Calculated properties

DFT (PBE) predicts that monoclinic Co4Fe (100) (No. 12) (3.6-Å-thick slab) has a density of states within about 0.2 eV of the Fermi level of 1.107 states/eV per atom, a spin polarisation near the Fermi level of -70.64 % and a largest spin moment on one atom of 2.736 μB.
DFT (PBE) gives orthorhombic cobalt ditelluride (010) (No. 58) (18.6-Å-thick slab) a density of states within about 0.2 eV of the Fermi level of 0.601 states/eV per atom.
DFT (PBEsol) predicts that tetragonal Pd2SrGe2 (100) (No. 139) (6.6-Å-thick slab) has a density of states within about 0.2 eV of the Fermi level of 0.462 states/eV per atom.
RPBE predicts that hexagonal NbTaC2 (No. 187) has a density of states within about 0.2 eV of the Fermi level of 0.813 states/eV per atom and a mean Fermi velocity of 3.553 10⁵ m/s.
DFT (PBEsol) gives the (111) surface of CuAu3 (Pm-3m) (4.6 Å film) (remark: doubtful) a density of states within about 0.2 eV of the Fermi level of 0.240 states/eV per atom.
optB86b-vdW gives B2 CuSc (110) (13.8-Å-thick slab) a density of states within about 0.2 eV of the Fermi level of 0.891 states/eV per atom.
BLYP predicts that the (11-20) surface of AlB2-type ScB2 (P6/mmm) (10.9 Å film) has a density of states within about 0.2 eV of the Fermi level of 0.383 states/eV per atom.
DFT (PBE) predicts that the (110) surface of In (I4/mmm) (21.9 Å film) (remark: doubtful) has a density of states within about 0.2 eV of the Fermi level of 0.531 states/eV per atom.
DFT (PBE) predicts that L10-ordered GaMn (110) (11.3-Å-thick slab) has a density of states within about 0.2 eV of the Fermi level of 0.597 states/eV per atom, a spin polarisation near the Fermi level of 3.52 % and a largest spin moment on one atom of 2.670 μB.
DFT (PBEsol) predicts that the (11-20) surface of CrMo3C2N2 (P-6m2) (5.6 Å film) (remark: doubtful) has a density of states within about 0.2 eV of the Fermi level of 0.787 states/eV per atom.
r2SCAN meta-GGA gives orthorhombic Nb2CN (100) (No. 44) (7.5-Å-thick slab) a density of states within about 0.2 eV of the Fermi level of 0.681 states/eV per atom.
rev-vdW-DF2 predicts that tetragonal Zr2HfN3 (001) (No. 139) (6.9-Å-thick slab) has a density of states within about 0.2 eV of the Fermi level of 0.372 states/eV per atom.
DFT-LDA predicts that a 2D sheet of rhombohedral yttrium monochloride (No. 166) (2L) has a density of states within about 0.2 eV of the Fermi level of 1.501 states/eV per atom.
DFT (PBE) predicts that tetragonal SnAuCu (001) (No. 139) (19.4-Å-thick slab) has a density of states within about 0.2 eV of the Fermi level of 0.442 states/eV per atom.
DFT-LDA predicts that hexagonal titanium(II) selenide (No. 194) has a density of states within about 0.2 eV of the Fermi level of 0.599 states/eV per atom.
r2SCAN+D3(BJ) gives hcp lanthanum metal (0001) (No. 194) (6.0-Å-thick slab) a density of states within about 0.2 eV of the Fermi level of 1.462 states/eV per atom.
DFT (PBEsol) gives a film with its surfaces parallel to the (001) planes of niobium monoboride (approximately 8 Å thick) (remark: doubtful) a density of states within about 0.2 eV of the Fermi level of 0.278 states/eV per atom.
DFT (PBEsol) predicts that a film with its surfaces parallel to the (110) planes of FeV (thickness ≈ 10 Å, Co substituted for the outermost V) (remark: doubtful) has a density of states within about 0.2 eV of the Fermi level of 1.175 states/eV per atom, a spin polarisation near the Fermi level of -16.47 % and a largest spin moment on one atom of 2.523 μB.
r2SCAN meta-GGA gives monoclinic iridium ditelluride (No. 12) a density of states within about 0.2 eV of the Fermi level of 0.175 states/eV per atom.
r2SCAN+rVV10 gives tetragonal tungsten digermanide (100) (No. 139) (5.0-Å-thick slab) a density of states within about 0.2 eV of the Fermi level of 0.476 states/eV per atom.
DFT (PBEsol) gives tetragonal TaVC2 (110) (No. 123) (8.7-Å-thick slab) a density of states within about 0.2 eV of the Fermi level of 0.572 states/eV per atom.
DFT (PBEsol) predicts that hcp strontium (No. 194) has a density of states within about 0.2 eV of the Fermi level of 1.367 states/eV per atom and a mean Fermi velocity of 2.519 10⁵ m/s.
DFT (PBEsol) predicts that B2 nickel monoaluminide (110) (16.4-Å-thick slab) has a density of states within about 0.2 eV of the Fermi level of 0.494 states/eV per atom.
rev-vdW-DF2 predicts that a (010) film of PdAuSn8 (about 12 Å thick (on the ordered crystal's own axes), with Bi for the outermost Sn) (remark: doubtful) has a density of states within about 0.2 eV of the Fermi level of 0.590 states/eV per atom.
vdW-DF-C09 gives tetragonal Mo2Ti2CN (100) (No. 119) (4.2-Å-thick slab) a density of states within about 0.2 eV of the Fermi level of 0.754 states/eV per atom.
RPBE gives the (100) surface of Zr4CoAu (I422) (13.3 Å film) a density of states within about 0.2 eV of the Fermi level of 1.301 states/eV per atom.
DFT (PBEsol) predicts that a film with its surfaces parallel to the (001) planes of PdCo (t_film ≈ 9 Å, surface ∥ parent {311}_cubic, outermost Pd → Rh) has a density of states within about 0.2 eV of the Fermi level of 1.280 states/eV per atom, a spin polarisation near the Fermi level of -53.28 % and a largest spin moment on one atom of 1.930 μB.
DFT (PBE) gives the (100) surface of MgZr2TiBi2 (Immm) (8.3 Å film) a density of states within about 0.2 eV of the Fermi level of 0.927 states/eV per atom.
r2SCAN meta-GGA gives orthorhombic Ti2CN (010) (No. 59) (4.2-Å-thick slab) a density of states within about 0.2 eV of the Fermi level of 0.382 states/eV per atom.
DFT (PBEsol) predicts that CoPt (R-3m) has a density of states within about 0.2 eV of the Fermi level of 1.015 states/eV per atom, a mean Fermi velocity of 4.045 10⁵ m/s, a spin polarisation near the Fermi level of -63.59 % and a largest spin moment on one atom of 1.837 μB. In experiments on CoPt (P4/mmm), the ordered moment is 1.7 μB (powder, for Co, neutron diffraction).
r2SCAN meta-GGA gives monoclinic RhMnP4 (110) (No. 10) (7.3-Å-thick slab) (remark: doubtful) a density of states within about 0.2 eV of the Fermi level of 0.571 states/eV per atom.
DFT (PBEsol) gives fcc hafnium metal (110) (18.7-Å-thick slab) a density of states within about 0.2 eV of the Fermi level of 1.397 states/eV per atom.